First-principles data

Crystal & Symmetry & System & Functional & Remark & Result & measured \\
\hline
CuSO4 & P-42c & Cl substituting for O, 1 in 16 & GGA-PBEsol & - & substitution energy E_sub 0.72 eV & - \\
AlB2-type B2V & - & - & PBEsol+DMFT & - & maximum long-time d-shell magnetic moment in the paramagnetic phase 0.155 μ_B; maximum instantaneous local moment of a d shell 1.763 μ_B & - \\
SnGeSi4N8 & I-4 & neutral Si interstitial, 56-atom cell, from the pure elements & WC & doubtful: it includes the strain energy of another functional's geometry & defect formation enthalpy ΔHf 5.37 eV & - \\
(010)-oriented Cu5Zn6 surface & Immm & 9.4 Å film & SG4 & doubtful: it includes the strain energy of another functional's geometry & surface formation energy 1.57 J/m² & - \\
(001)-oriented Ag7Al3 surface & P-1 & 14.0 Å film & N12 & doubtful: it includes the strain energy of another functional's geometry & surface formation energy 1.28 J/m² & - \\
Al6ScTi & P4/mmm & neutral aluminum antisite on the titanium site, 64-atom cell & r²SCAN & - & mean radial displacement of the defect's first coordination shell (positive outward) -0.013 angstrom; largest displacement of a host atom 0.042 angstrom & - \\
InSn5Y8 & I-4 & - & GGA-PBEsol & - & electronic DOS in a window of about ±0.4 eV centered on the Fermi energy 0.608 states/eV per atom & - \\
Bi2CaMn2 & P21/m & - & r²SCAN & not the ground state & compression modulus 44 GPa & Bi2CaMn2 (trigonal La2O3-type, P-3m1): bulk modulus 38.6 GPa (single crystal, 296 K, single-crystal XRD compression curve) \\
(110)-oriented Co7IrNi2 surface & C2/m & 9.8 Å film & HISS & doubtful: it includes the strain energy of another functional's geometry & surface formation energy 2.00 J/m² & - \\
Cu2NiPt & P4mm & - & HSE & - & calculated band gap 0.00 eV & - \\
BaPt3 & R-3m & - & vdW-DF3-opt1 & doubtful & average vF 5.689 10⁵ m/s & - \\
(110)-oriented Ag4Ca5Zn surface & P4/mmm & 7.8 Å film & r²SCAN & - & mean NN distance 3.101 angstrom; film thickness (nucleus to nucleus) 5.203 angstrom; closest atom–atom distance 3.032 angstrom & - \\
MoSi2-type Ti2Pd & I4/mmm & W substituting for Pd, 1 in 9 & HSE & doubtful: it includes the strain energy of another functional's geometry & substitution energy E_sub 1.87 eV & - \\
Al7P4Sb3 & R3 & neutral phosphorus antisite on the antimony site, 42-atom cell & r²SCAN & - & mean radial displacement of the defect's first coordination shell (positive outward) -0.207 angstrom; largest displacement of a host atom 0.216 angstrom & - \\
LiO8 & P-1 & lithium-site sodium, 1 in 4 & HSE06+D3(BJ) & doubtful: the cells may differ in a second way, such as a distortion that only some of them made, so their differences needn't come from the stated change & electronic DOS in a window of about ±0.4 eV centered on the Fermi energy 0.151 states/eV per atom & - \\
Co2Sn4Zn & R-3m & neutral zinc antisite on the cobalt site, 28-atom cell, from the pure elements & r²SCAN & - & defect formation enthalpy ΔHf 0.33 eV & - \\
ReS5SeW2 & Cm & - & LDA (VWN) & - & electronic DOS in a window of about ±0.2 eV centered on the Fermi energy 0.414 states/eV per atom & - \\
CsSnBi & P63mc & - & r²SCAN & - & V/N 44.1 A^3/atom & - \\
InPt2Pu2 & P4/mbm & - & OFR2 & not the ground state; doubtful: it includes the strain energy of another functional's geometry & formation energy per atom -0.86 eV/atom & - \\
In2Mg6Pt & P31m & platinum-site cobalt, 1 in 6 & HSE12 & - & electronic DOS in a window of about ±0.4 eV centered on the Fermi energy 0.291 states/eV per atom & - \\
(100)-oriented Pt4Si surface & P4/nmm & 7.9 Å film & HSE & - & workfunction 5.29 eV & - \\
(110)-oriented Hf4MoPd surface & P4/mmm & 4.7 Å film & optB88-vdW & doubtful & electronic DOS in a window of about ±0.2 eV centered on the Fermi energy 1.113 states/eV per atom & - \\
(11-20)-oriented BiF6Rb surface & R-3 & 7.8 Å film & TM & doubtful: it includes the strain energy of another functional's geometry & surface formation energy 0.16 J/m² & - \\
RbKAg2Te2 & P-3m1 & - & HSE & - & calculated largest Eg near the Fermi energy 1.347 eV; calculated energy of the lowest unoccupied state relative to the highest occupied state 1.347 eV & - \\